Simulation summary

1. cubic perovskite F3KMn (space group Pm-3m, cubic), cesium dopant on a potassium site, 1/8 substitution: PBEsol unit-cell edge length a 4.196 Å, average bond length at the dopant site (12 nearest neighbors) 3.043 Å, relative change in volume per atom 0.985 %
2. rhombohedral ordered InP0.75As0.25 (space group R3m, rhombohedral), cadmium dopant on an indium site (site 4 of 4), 1/16 substitution: PBE energy of substitution 0.88 eV
3. rhombohedral KLaTe2 (space group R-3m, rhombohedral), neutral tellurium monovacancy, 28-site supercell: PBE average nearest-neighbor outward relaxation at the defect site 0.097 Å, maximum host-atom displacement 0.149 Å
4. monoclinic Bi2InSb3Te9 (space group Cm, monoclinic), nanosheet, 2-layer-thick film: PBE+D3(BJ) calculated E_g 0.20 eV
5. orthorhombic Ba2Cu3O7Y (space group Pmmm, orthorhombic), chlorine dopant on an oxygen site (site 3 of 4), 7.14% Cl-doped: r2SCAN (remark: doubtful) electronic density of states near the Fermi level (within about 0.4 eV) 0.229 states/eV per atom
6. orthorhombic MgTe3Zn2 (space group Imm2, orthorhombic): PBEsol mean atomic volume 29.7 Å^3/atom
7. hcp Al(10-10) slab (space group P6_3/mmc, hexagonal), slab thickness = 14.8 Å: EAM (force field) specific surface energy 0.90 J m-2 [expt.: Al (Fm-3m): mean surface energy 0.98 J/m² (solid-vapor surface)]
8. hexagonal AgAuMg2Zn2 (space group P-6m2, hexagonal), cadmium dopant on a zinc site (next to 3 Au), 1/12 substitution: rev-vdW-DF2 electronic density of states near the Fermi level (within about 0.4 eV) 0.264 states/eV per atom
9. Hf3SeS5 (space group P31m): PET-OMat-S+D3(BJ) (machine-learned potential) formation energy -1.64 eV per atom
10. rhombohedral BaO3Ti: HSE03 calculated E_g 3.83 eV [expt.: BaO3Ti (perovskite, P4mm): band gap 3.3 eV (approximate)]
11. monoclinic GaK2NaP2 (space group C2/c, monoclinic), neutral gallium on the phosphorus site, 24-site supercell: HSE06@PBE calculated largest energy gap near the Fermi level 0.723 eV, calculated HOMO-LUMO energy gap ΔE_HL 0.621 eV
12. tetragonal BNi2(101) slab (space group I4/mcm, tetragonal), slab thickness = 6.4 Å: PBE electronic density of states near the Fermi level (within about 0.2 eV) 0.658 states/eV per atom
13. hexagonal CIn(0001) slab (space group P6_3/mmc, hexagonal), slab thickness = 10.0 Å: revPBE+D3(BJ) (remark: doubtful: it includes the strain energy of another functional's geometry) specific surface energy 0.74 J m-2
14. monoclinic Cu5Zn2(001) slab (space group C2/m, monoclinic), slab thickness = 17.5 Å: LDA (remark: doubtful: it includes the strain energy of another functional's geometry) specific surface energy 2.39 J m-2
15. AsIn, (110)-cut slab, around 13 angstroms thick, outermost arsenic swapped out for antimony: r2SCAN electron affinity χ 4.03 eV
16. tetragonal AsCa2(100) slab (space group I4/mmm, tetragonal), slab thickness = 4.6 Å: PBE average nearest-neighbor distance ⟨d_NN⟩ 2.947 Å, separation of the film's two opposite outermost atomic planes 4.147 Å, shortest interatomic contact 2.899 Å
17. rhombohedral AlO3Sc (space group R32, rhombohedral): MACE-MPA-0 (machine-learned potential) mean atomic volume 10.3 Å^3/atom [expt.: AlO3Sc (Pnma): volume 9.30 Å³/atom (293 K, diffraction)]
18. trigonal HSi3 (space group P-3m1, trigonal): LDA mean atomic volume 17.4 Å^3/atom
19. hexagonal AlC2TaTi2 (space group P6_3/mmc, hexagonal): r2SCAN+rVV10 electronic density of states near the Fermi level (within about 0.4 eV) 0.329 states/eV per atom
20. c-Si(001) slab, H-capped slab of thickness 8.2 Å: LDA electron affinity χ 3.77 eV
21. orthorhombic Al2As2In3Sb3(100) slab (space group Imm2, orthorhombic), slab thickness = 6.7 Å: PBE (remark: doubtful: the gap is so narrow that the bands may be crossed or inverted) calculated E_g 0.11 eV
22. rhombohedral AlBNSb (space group R3m, rhombohedral), zinc dopant on an aluminum site, 14.3% Zn-doped: r2SCAN electronic density of states near the Fermi level (within about 0.4 eV) 0.090 states/eV per atom
23. Sb4SeTe5 (space group P2/m), P substituting for Se, 1 in 4: PBE+D3(BJ) (remark: doubtful) energy of substitution 1.01 eV
24. cubic HLi(110) slab (space group Fm-3m, cubic), slab thickness = 8.5 Å: PBE VBM depth below vacuum 4.41 eV
25. InGa3N4 (space group Pm): PBEsol unit-cell edge length a 5.321 Å, lattice constant b 3.260 Å, lattice constant c 5.685 Å, conventional-cell β 90.12 °
26. YHf3 (space group Imm2): PBEsol theoretical density 11.18 g/cm³, average nearest-neighbor distance ⟨d_NN⟩ 3.131 Å, unit-cell edge length a 3.230 Å, lattice constant b 10.20 Å, lattice constant c 5.631 Å, mean interatomic distance between yttrium and its 12 nearest neighbouring atoms 3.208 Å
27. monoclinic ordered WSe0.75Te1.25 (space group Pm, monoclinic), antimony dopant on a tellurium site (site 4 of 5), 20% Sb-doped: PBE+D3(BJ) unit-cell edge length a 6.125 Å, lattice constant b 3.361 Å, average bond length at the dopant site (3 nearest neighbors) 2.783 Å, relative change in volume per atom -1.628 %
28. InSb3Te6 (space group Cm), neutral Te vacancy (site 5 of 6), 30-atom cell, from the pure elements: PBE+D3 formation energy 1.46 eV
29. L10 FePt: PBEsol electronic density of states near the Fermi level (within about 0.2 eV) 0.639 states/eV per atom, Fermi velocity averaged over the Fermi surface 5.072 10⁵ m/s, spin polarization P close to the Fermi level -35.73 %, maximum site-projected spin moment 2.834 μ_B [expt.: ordered moment 2.8 μB (for Fe, by neutron diffraction, on a bulk sample)]
30. zinc-blende CdS (space group F-43m): SCAN mean atomic volume 25.1 Å^3/atom [expt.: volume 24.81 Å³/atom (diffraction)]
31. trigonal MoSSe (space group P-3m1, trigonal), nanosheet, 3-layer-thick film: r2SCAN calculated E_g 0.85 eV [expt.: MoSSe (Janus 1H monolayer, P3m1): optical gap 1.75 eV (monolayer, 77 K, photoluminescence)]
32. tetragonal ordered Ge0.5Si0.5O2(110) slab (space group I4_1md, tetragonal), slab thickness = 8.6 Å: PBE+D3 electron affinity χ 5.52 eV